Compound & Space group & System & Theory & Formation energy per atom [eV atom⁻¹] & expt. \\
\hline
BaAlSi5O2N7 & P1 & - & r²SCAN & -1.8 & - \\
Rb2PaTaSe6 & Fm-3m & - & r2SCAN+rVV10 & -1.3 & - \\
Pt7AgB & F-43m & - & r²SCAN & -0.1 & - \\
Mn2UO6 & P312 & - & r2SCAN+U & -2.4 & - \\
CoReF6 & R-3 & - & r2SCAN+U & -2.4 & - \\
Rb2CuSb & Cmcm & - & r²SCAN & -0.4 & - \\
K2CuVSe4 & Fddd & no spin & PBE & -0.9 & - \\
La2Au7Sb3 & C2/m & non-spin-polarized & r²SCAN & -0.6 & - \\
Co3MnF12 & P-1 & - & HSE06 & -2.4 & - \\
cubic NaZnF3 & - & - & PBE & -2.4 & NaZnF3 (Pnma): formation enthalpy -1344 kJ/mol, or -2.785 eV/atom (powder, 298 K, solution calorimetry in nitric acid) \\
RbEuAu3 & Imm2 & - & r²SCAN & -0.5 & - \\
K3Au3Bi2 & R-3m & - & PBE & -0.4 & - \\
LiTl3MnCl6 & R-3m & - & r2SCAN+U+rVV10 & -1.4 & - \\
HgNi2SbTe2 & P63/mmc & - & r²SCAN & -0.2 & - \\
ZrV2C2 & P21212 & - & PBE & -0.5 & - \\
Ca3Ni6B2 & R-3m & - & PBE & -0.2 & - \\
PtSeS & P3m1 & - & r²SCAN & -0.4 & - \\
RbSiF5 & Pna21 & - & PBE0 & -3.3 & - \\
Sc3TaOs2Cu & I4mm & - & r²SCAN & -0.4 & - \\
SnS2O7 & C2 & - & PBE & -1.2 & - \\
NaCl-type ErSb & - & - & r2SCAN+rVV10 & -1.3 & formation enthalpy -218 kJ/mol (direct-reaction calorimetry) \\
Co2SiO4 & Pnma & - & r2SCAN+U & -2.1 & formation enthalpy -1406.7 kJ/mol (olivine, 298.15 K) \\
RbCd3As3 & Pm-3n & - & r2SCAN+rVV10 & -0.2 & - \\
Ni2FeTaO6 & R3 & - & r2SCAN+rVV10 & -2.0 & - \\
NbRhP & Pnma & - & r²SCAN & -1.0 & - \\
Ca4Ni3C5 & C2/m & - & PBE & -0.2 & - \\
CsRbAgBr3 & Cmcm & - & HSEsol & -1.4 & - \\
LaSbTe & Pnma & - & PBE & -1.3 & - \\
NbBr4 & C2/m & - & r2SCAN+rVV10 & -1.1 & - \\
FeBeB & Pnma & non-spin-polarized & r²SCAN & -0.2 & - \\
ScFeSi & Pnma & - & r²SCAN & -0.6 & - \\
LaHg2 & P6/mmm & - & PBE & -0.5 & - \\